First-principles data

Calculations on InFe2Y2 (Cmmm, No. 65) (+1.6% biaxial strain in the (010) plane) with HSE yield a volume of 21 Å³/atom. With GGA-PBEsol, we obtain for MoNb3As6 (Cm, No. 8) (at 6 GPa) a volume of 17 Å³/atom. With r²SCAN, we obtain for Sn2Pd2Sr (P4/nmm, No. 129) a volume of 23 Å³/atom. Calculations on GaZn2Cu5 (I4/mmm, No. 139) (+3.6% uniaxial strain along [110]) with MACE-MPA-0 (machine-learned potential) yield a volume of 13 Å³/atom. Calculations on PNi2GaO6 (R3) with HSE yield a volume of 9 Å³/atom. Calculations on WSc6O12 (R-3, No. 148) (+1.2% biaxial strain in the (0001) plane) with r²SCAN yield a volume of 12 Å³/atom. Measurements on unstrained WSc6O12 (R-3) find a volume of 11.64 Å³/atom (diffraction). With HSE06+D3(BJ), we obtain for C16H30Si2 (P-1, No. 2) a volume of 9 Å³/atom. Experiment gives C16H30Si2 (P-1) a volume of 9.78 Å³/atom (178 K, diffraction). With MACE-MPA-0 (machine-learned potential), we obtain for TiNb2Pb3O9 (P-3m1, No. 164) a volume of 14 Å³/atom. With MACE-MPA-0 (machine-learned potential), we obtain for AsTe (Fm-3m, No. 225) (+1% uniaxial strain along [001]) a volume of 26 Å³/atom. Calculations on SnPb3Se2Te2 (P4/mmm, No. 123) with PET-OMAD-S (machine-learned potential) yield a volume of 31 Å³/atom. With CHGNet 0.3.0 (machine-learned potential), we obtain for CoNi5 (P-62m) (+2% biaxial strain in the (0001) plane) a volume of 11 Å³/atom. Calculations on sodium hexafluoroiridate(IV) (P-31m, No. 162) with r²SCAN yield a volume of 13 Å³/atom. With GGA-PBEsol, we obtain for IrMo2WO8 (P2/m, No. 10) a volume of 11 Å³/atom. With OFR2, we obtain for Cr5Ta3 (Cmmm, No. 65) (+3% uniaxial strain along [010]) a volume of 14 Å³/atom. With GGA-PBEsol, we obtain for Mg2Sn3Se2Te3 (Immm, No. 71) (+0.75% biaxial strain in the (001) plane) a volume of 28 Å³/atom. With r²SCAN+rVV10, we obtain for Rh5CrV2 (Amm2, No. 38) (Amm2 order with 100% unlike pairs) (remark: not the ground state) a volume of 13 Å³/atom. With GGA-PBEsol, we obtain for NbYN2 (P-6m2, No. 187) a volume of 12 Å³/atom. With revTPSS, we obtain for B2 AlIr (Pm-3m, No. 221) a volume of 13 Å³/atom. With r²SCAN+D3(BJ), we obtain for CH5NO2 (Pc) (remark: doubtful: two programs disagree under rVV10) a volume of 8 Å³/atom. With GGA-PBEsol, we obtain for Al5InPSb5 (P3m1, No. 156) a volume of 29 Å³/atom. With r²SCAN, we obtain for Fe3VTa2 (R-3m, No. 166) (+1.5% biaxial strain in the (0001) plane) (remark: doubtful) a volume of 14 Å³/atom. Calculations on PdO2F2 (P-1, No. 2) (at 2 GPa) with HSE06+D3 yield a volume of 12 Å³/atom. Calculations on Cr7Si (Pm-3) with LDA yield a volume of 11 Å³/atom. With r²SCAN+D3(BJ), we obtain for HfWS3Se (R3m) a volume of 20 Å³/atom. With PET-MAD-S 1.6 (machine-learned potential), we obtain for InAlPt6 (P4/mmm, No. 123) (P4/mmm order with 67% unlike pairs) a volume of 15 Å³/atom. With r²SCAN, we obtain for PdNi2InSb (P3m1) a volume of 16 Å³/atom. Calculations on C7H5IO2 (P21, No. 4) with HSE06+D3(BJ) yield a volume of 12 Å³/atom. In the lab, it shows a volume of 11.98 Å³/atom (153 K, diffraction). Calculations on V6WNb (P4/mmm) with GGA-PBEsol yield a volume of 14 Å³/atom. With optPBE-vdW, we obtain for IrMnSrAs2 (F222, No. 22) (+1.6% uniaxial strain along [001]) a volume of 20 Å³/atom. With LDA, we obtain for SnHf2S4Se2 (P3m1, No. 156) (+0.75% biaxial strain in the (0001) plane) a volume of 22 Å³/atom. With MACE-MPA-0 (machine-learned potential), we obtain for Bi2NiFeZr4 (Pm, No. 6) a volume of 21 Å³/atom. With SevenNet-0 (machine-learned potential), we obtain for molybdenum diphosphide (Cmc21, No. 36) (+0.8% biaxial strain in the (001) plane) a volume of 15 Å³/atom.